Sr2IrPtSi2 (space group No. 115) by mBEEF => theoretical band gap 0.00 eV
K4Na2SbBi (space group No. 187), uniaxial strain ∥ [1-100]: -3.6%, transverse dimensions constant by hybrid DFT (HSE06) => theoretical band gap 0.60 eV
TiCrAs (space group No. 189) by hybrid DFT (HSE06) => theoretical band gap 0.00 eV
PtS (space group No. 225) by hybrid DFT (HSE06) => theoretical band gap 0.00 eV; vs expt.: PtS (tetragonal, B17, P42/mmc): band gap = 0.64 eV (polycrystal, thermal gap, p-type)
Bi2O2Se (space group No. 139), uniaxial strain ∥ [100]: +1.5%, transverse dimensions constant by r2SCAN0 => theoretical band gap 1.89 eV
AlAs2GaN4 (space group No. 82), keeping the AlIn2GaN4 lattice by DFT (r2SCAN) => theoretical band gap 0.00 eV
Mg2Cu (space group No. 225), keeping the Mg2Ni lattice by DFT (LDA) => theoretical band gap 0.00 eV; vs expt.: unstrained Mg2Cu (Fddd): band gap = 0 eV (metallic, no gap)
MgSb2O6 (space group No. 162) by r2SCAN+rVV10 => theoretical band gap 3.00 eV; vs expt.: MgSb2O6 (P42/mnm): optical gap = 4.3 eV (powder, optical)
Li3AgI4 (space group No. 25) by DSH => theoretical band gap 5.55 eV
Pt2AuSn4 (space group R-3m) by r2SCAN-L => theoretical band gap 0.00 eV
Ag3AuSe6 (space group P-1) by hybrid DFT (HSE06) => theoretical band gap 0.00 eV
GaB2NP2 (space group No. 156) by DFT (PBEsol) => theoretical band gap 0.97 eV
Sc3TiN2 (space group P63/mmc), at 6 GPa by DFT (r2SCAN) => theoretical band gap 0.00 eV
U2Ru3Al (space group No. 194) by hybrid DFT (HSE06) => theoretical band gap 0.00 eV
ZrAl2 (space group No. 180) by hybrid DFT (HSE06) => theoretical band gap 0.00 eV; vs expt.: ZrAl2 (P63/mmc): band gap = 0 eV (a metal, no gap)
Cd5HgO6 (space group No. 12), -0.8% isotropic strain within the (001) plane by DFT (PBEsol) => theoretical band gap 0.00 eV
Ag2SiO3 (space group No. 19) by r2SCANh => theoretical band gap 1.76 eV
SnGe5SeTe5 (space group No. 8) by DFT (r2SCAN) => theoretical band gap 0.56 eV
Pd5Cu4 (space group I4/mmm), -1% biaxial strain in the (100) plane by DFT (PBEsol) => theoretical band gap 0.00 eV
alpha-SeO2, -3.6% uniaxial deformation along [100] by GW (G0W0 from r2SCAN) => theoretical band gap 5.36 eV
TaSn3S2Se6 (space group No. 156), at 3 GPa by HSE06+D3(BJ) => theoretical band gap 0.00 eV
Cr8N (space group No. 136) by HISS => theoretical band gap 0.00 eV
In12C2P3N (space group No. 1), +2.4% isotropic strain within the (001) plane by r2SCAN+SOC => theoretical band gap 0.00 eV
Dy2O3 (space group No. 164) by DFT (PBEsol) => theoretical band gap 0.00 eV; vs expt.: Dy2O3 (Ia-3): band gap = 5.0 eV